In experiments on Rb2O (Fm-3m), the formation enthalpy is -339 kJ/mol (298 K). According to PBEsol, antifluorite Rb2O has a ΔEf of -1.0 eV atom⁻¹.

In the lab, Mo3Sb7 (Im-3m) shows a Debye temperature of 283 K (polycrystal, calorimetric, relaxation calorimetry). At the BEEF-vdW level, Ir3Ge7-type Mo3Sb7 shows a longitudinal sound speed cl of 4.53 km s⁻¹, a vT of 2.51 km s⁻¹ and a T_Debye of 293 K.

As measured, MgTiO3 (R-3) has a static permittivity of 16. At the PBEsol level, geikielite (MgTiO3) shows an εs of 19.

When Nd3Ni13B2 (P6/mmm) is measured, the volume is 13.14 Å³/atom (diffraction). According to HSE06, Nd3Ni13B2 (P6/mmm) has an average volume per atom of 13 Å³/atom.